Calculated properties

According to PET-OMAD-S (machine-learned potential), ordered Sn0.3Ge0.7 in No. 160 has a shear modulus (Hill average) of 27.65 GPa, a Young's modulus (Hill average) of 70.66 GPa, an elastic constant C11 of 93.09 GPa, an elastic constant C12 of 34.16 GPa, an elastic constant C13 of 29.86 GPa and an elastic constant C33 of 102.5 GPa.
According to DFT-PBEsol, Hf3N2O3 in Cmcm (-0.75% uniaxial strain along [100]) has a hole mass (harmonic mean over directions) of 0.872 m_e, an energy relative to the unstrained cell of 0.579 meV/atom and a uniaxial stress, positive in tension of -1.773 GPa.
At the PET-OMAD-S (machine-learned potential) level, NbMo2 in I4/mmm shows a volume of 16 Å³ per atom.
According to r²SCAN+D3(BJ), Mg4NSbCl2 in No. 119 has an electron effective mass of 0.23 electron masses.
According to MACE-MPA-0+D3(BJ) (machine-learned potential), ordered MgSn0.5Si0.5N2 in No. 82 (+3% (100) biaxial strain) has an energy relative to the unstrained cell of 11.69 meV/atom and a mean in-plane stress, positive in tension of 4.904 GPa.
At the DFT-PBEsol level, HfZr2O6 in No. 139 (under an applied pressure of 3 GPa) shows a volume of 11 Å³ per atom.
According to MACE-MPA-0 (machine-learned potential), MgCd3Zn4O8 in Pm has a formation energy of -1.5 eV per atom.
At the PET-MAD-S 1.6 (machine-learned potential) level, antifluorite rubidium selenide in No. 225 (+0.8% (110) biaxial strain) shows an energy relative to the unstrained cell of 0.470 meV/atom and a mean in-plane stress, positive in tension of 0.205 GPa.
According to DFT-PBE, ordered Cd0.5Zn0.5O in No. 156 ([0001]–[1-100] shear strain: +1.5%) has an energy relative to the unstrained cell of 0.198 meV/atom and a shear stress of 0.293 GPa.
According to DFT-PBE, TaHfN2 in No. 123 has a volume of 11 Å³ per atom.
At the GFN1-xTB (tight binding) level, Si5C3Ge2 in No. 119 (+1.5% (001) biaxial strain) shows a density of states within about 0.2 eV of the Fermi level of 0.061 states/eV per atom.
At the GFN1-xTB (tight binding) level, ordered W0.75Mo0.25Se2 in No. 44 (-1.5% (010) biaxial strain) shows a volume of 19 Å³ per atom.
At the DFT-r2SCAN level, Al6NP3Sb2 in No. 156 (under an applied pressure of 6 GPa) shows a change in volume of -6.825 %.
At the EAM (force field) level, CoCuNi in No. 156 shows a lowest optical phonon at the zone centre (negative if imaginary) of 108.2 cm⁻¹.
According to DFT-PBEsol, B1 sodium iodide (uniaxial strain ε = -4.5% along [111]) has a hole mass (harmonic mean over directions) of 0.696 m_e, an energy relative to the unstrained cell of 3.816 meV/atom and a uniaxial stress, positive in tension of -0.767 GPa.
According to PET-OMat-S (machine-learned potential), CoNiSnSi in No. 99 (remark: without LO-TO splitting) has a highest zone-center phonon of 325 cm⁻¹.
According to MACE-MPA-0 (machine-learned potential), AgAlSSe in No. 9 (+0.75% (010) biaxial strain) has a volume of 24 Å³ per atom.
At the DFT-r2SCAN level, diamond-cubic Ge in Fd-3m shows a calculated band gap of 0.4 eV.
According to DFT-PBEsol, Ag3Cu5O4 in No. 5 has a volume of 14 Å³ per atom.
According to DFT-PBE, ordered Al0.5Ga1.5O3 in No. 8 (uniaxial strain ε = +1% along [001]) has a volume of 11 Å³ per atom.
According to GLLB-SC, ordered GeS0.25Te0.75 in No. 6 has a hole mass (harmonic mean over directions) of 0.069 m_e.
At the DFT-HSE06 level, ScBiAl2O6 in No. 146 (+2% (0001) biaxial strain) shows a calculated band gap of 4.1 eV.
At the DFT (LDA) level, AgSi3 in No. 187 (remark: doubtful) shows a density of states within about 0.2 eV of the Fermi level of 0.386 states/eV per atom and a mean Fermi velocity of 9.746 10⁵ m/s.
According to SCAN, Ag2PtNi in P3m1 (remark: doubtful: it includes the strain energy of another functional's geometry) has a formation energy of 0.0 eV per atom.
At the DFT-PBE level, Zn2SnHfO6 in No. 146 shows a density of 7.371 g/cm³, a mean distance to the nearest neighbour of 2.018 Å, a lattice constant a of 5.333 Å, a lattice constant c of 14.38 Å and a mean distance from the Hf site to its 6 nearest neighbours of 2.108 Å.
According to BLYP, CoNi7Si4 in No. 164 (under an applied pressure of 5 GPa) has a density of states within about 0.4 eV of the Fermi level of 0.550 states/eV per atom.
At the DFT-PBEsol level, hexagonal Li3P in P63/mmc shows a volume of 14 Å³ per atom. Experiment gives it a volume of 14.63 Å³/atom (167 K, diffraction).
At the MACE-MPA-0 (machine-learned potential) level, TlInI2 in No. 123 shows a shear modulus (Hill average) of 7.17 GPa, a Young's modulus (Hill average) of 18.89 GPa, an elastic constant C11 of 30.06 GPa, an elastic constant C12 of 10.82 GPa, an elastic constant C13 of 10.67 GPa and an elastic constant C33 of 30.72 GPa.
According to Stillinger-Weber (force field), Cd2Zn6S5Se3 in P3m1 has a volume of 22 Å³ per atom.
At the DFT (LDA) level, ordered GaP0.5As0.5 in No. 8 (-3% (100) biaxial strain) shows a calculated band gap of 0.6 eV. As measured, unstrained GaP0.5As0.5 (alloy, F-43m) has a band gap of 2.05 eV.
At the MS2 level, Sr2HfRuO6 in P4/mmm (at 10 GPa) shows a calculated band gap of 0.0 eV.
At the DFT-PBEsol level, NiPt in R-3m shows a formation energy of 0.0 eV per atom. In experiments on NiPt (P4/mmm), the formation enthalpy is -0.096 eV/atom (298 K, calorimetry).